SbOBr in P4/nmm, sheet, 2 layers
functional: PBE+rVV10L
EA: 5.07 eV

SnMgTiTe4, sheet
functional: WC
remark: doubtful
work function Φ: 4.86 eV

Li3TaO4 (lithium orthotantalate) in Pmn21, neutral Ta vacancy (V_Ta), 32-site supercell
functional: GGA-PBEsol
computed widest gap in the density of states around E_F: 2.515 eV
computed energy separation between the highest filled and lowest empty states: 0.704 eV
experiment: undoped Li3TaO4 (alloy, Fm-3m): band gap 4.65 eV

KLaO2 in R-3m, Cr dopant on a La site (Cr_La), substitution level 1/7
functional: BLYP
computed widest gap in the density of states around E_F: 1.916 eV
computed energy separation between the highest filled and lowest empty states: 1.916 eV